Simulation summary

## alpha-quartz SiO₂ [No. 154]
SevenNet-0+D3(BJ) (machine-learned potential) results
energy of formation: -2.87 eV per atom
measured: formation enthalpy = -3.147 eV/atom (low quartz (α-quartz), 298 K)

## Ga3AlSb4 [P3m1]
PET-OMAD-S (machine-learned potential) results
energy of formation: -0.12 eV per atom

## rhombohedral AlInO₃ [No. 161]
PBEsol+D3(BJ) results
energy of formation: -2.52 eV per atom

## 2H-WTe₂ [No. 194], 2D form, 1-layer slab
rSCAN results
remark: doubtful: it includes the strain energy of another functional's geometry
energy of formation: -0.08 eV per atom

## hexagonal KNaAu₄ [No. 186]
DFT-PBEsol results
remark: doubtful: it includes the strain energy of another functional's geometry
energy of formation: -0.24 eV per atom

## orthorhombic LaYO₂I₂ [No. 74]
PBE+D3(BJ) results
energy of formation: -2.98 eV per atom

## orthorhombic Fe₃Co₄Ni₅ [No. 47]
PET-OMat-S (machine-learned potential) results
energy of formation: -0.05 eV per atom

## rhombohedral Co₃PdSi₄ [No. 146]
DFT-PBEsol results
energy of formation: -0.61 eV per atom

## trigonal InAl₂P₂As [No. 156]
DFT-PBE results
remark: doubtful: it includes the strain energy of another functional's geometry
energy of formation: -0.45 eV per atom

## hexagonal Ni₂Al₅ [No. 194]
DFT-r2SCAN results
energy of formation: -0.44 eV per atom

## rock-salt ZrN [Fm-3m]
DFT-PBEsol results
remark: doubtful: it includes the strain energy of another functional's geometry
energy of formation: -2.18 eV per atom
measured: formation enthalpy = -88 kcal/mol (rock-salt, 298 K)

## AlB2N3 [Imm2]
DFT (LDA) results
remark: doubtful: it includes the strain energy of another functional's geometry
energy of formation: -1.41 eV per atom

## trigonal TiNbC [No. 156]
SevenNet-l3i5 (machine-learned potential) results
energy of formation: -0.60 eV per atom

## rhombohedral Sn₃SSe₅ [No. 146]
DFT (LDA) results
remark: doubtful: it includes the strain energy of another functional's geometry
energy of formation: -0.36 eV per atom

## Nb2As3P [C2/m]
DFT (LDA) results
remark: doubtful: it includes the strain energy of another functional's geometry
energy of formation: -0.62 eV per atom

## trigonal TiS₂ [No. 164]
PBE+D3(BJ) results
energy of formation: -1.43 eV per atom
measured: formation enthalpy = -407 kJ/mol (powder, thermochemical tables of Kubaschewski et al.)

## rhombohedral La₂LuScO₆ [No. 146]
DFT-r2SCAN results
energy of formation: -3.72 eV per atom

## monoclinic InSc₃Al₂N₆ [No. 8]
PET-OMat-S+D3(BJ) (machine-learned potential) results
energy of formation: -1.38 eV per atom

## monoclinic YAlTaNbO₈ [No. 3]
DFT-PBE results
energy of formation: -3.00 eV per atom

## triclinic AlGaB₁₀N₁₀As₂ [No. 1]
r2SCAN+D3(BJ) results
energy of formation: -0.96 eV per atom

## orthorhombic Ta₂AsP [No. 44]
DFT-PBEsol results
energy of formation: -0.81 eV per atom

## monoclinic Ga₄TeSe₂S [No. 8]
rVV10 results
energy of formation: -0.52 eV per atom

## double perovskite Sr₂AlTaO₆
MACE-MPA-0 (machine-learned potential) results
energy of formation: -3.23 eV per atom

## monoclinic Ti₆CN₅ [No. 12]
DFT-PBE results
energy of formation: -1.61 eV per atom

## tetragonal ZrTi₃O₈ [No. 121]
DFT-PBEsol results
remark: doubtful: it includes the strain energy of another functional's geometry
energy of formation: -3.17 eV per atom

## antifluorite Mg2Ge [Fm-3m]
LAK results
remark: doubtful: it includes the strain energy of another functional's geometry
energy of formation: -0.22 eV per atom
measured: formation enthalpy = -114 kJ/mol

## InGaSSe [P-6m2]
SevenNet-0+D3(BJ) (machine-learned potential) results
energy of formation: -0.59 eV per atom

## MgIn2S4 [Fd-3m]
DFT-PBE results
energy of formation: -0.83 eV per atom

## monoclinic TiSiO₄ [No. 3]
MACE-MPA-0 (machine-learned potential) results
energy of formation: -3.06 eV per atom

## orthorhombic FeTeSe [No. 31]
LAK results
remark: doubtful: it includes the strain energy of another functional's geometry
energy of formation: 0.08 eV per atom

## monoclinic MgCd₂ZnTe₄ [No. 8]
DFT-PBE results
energy of formation: -0.55 eV per atom

## orthorhombic GaAl [No. 39]
DFT (LDA) results
energy of formation: 0.06 eV per atom